Computed values

According to DFT (PBEsol), Ni2Co3Mn3N2 (P4mm) has a volume of 10.1 Å³ per atom.

According to PET-OMat-S (machine-learned potential), a 2D sheet of GeSb2STe3 (+3% in-plane uniaxial strain perpendicular to the shortest lattice vector) has an energy relative to the unstrained cell of 2.201 meV/atom and a uniaxial stress, positive in tension of 1.054 N/m.

According to GFN1-xTB (tight binding), hcp Cu (P63/mmc) has a lowest optical phonon at the zone centre (negative if imaginary) of 66.03 cm⁻¹.

At the Stillinger-Weber (force field) level, CdTe (+0.75% isotropic strain within the (001) plane) shows a volume of 34.7 Å³ per atom. In experiments on unstrained CdTe (F-43m), the volume is 34.01 Å³/atom (diffraction).

At the r2SCAN+D3(BJ) level, MoWP2I2 (Pmc21) (-1.5% isotropic strain within the (010) plane) shows a longest distance from P to its first shell of neighbours of 2.677 Å and a strain normal to the (010) plane of 0.681 %.

According to DFT (PBE), FeCo7 (Cmm2) (-1% uniaxial strain along [010]) has a density of states within about 0.2 eV of the Fermi level of 0.874 states/eV per atom, a spin polarisation near the Fermi level of -64.28 %, a largest spin moment on one atom of 2.538 μB, an energy relative to the unstrained cell of 1.160 meV/atom and a uniaxial stress, positive in tension of -3.408 GPa.

According to DFT (PBEsol), TaWMo2Ge4Si4 (Imm2) has a theoretical band gap of 0.00 eV.

At the PW91 level, RuSi2 (Fm-3m) shows a density of states within about 0.2 eV of the Fermi level of 0.793 states/eV per atom and a mean Fermi velocity of 5.194 10⁵ m/s.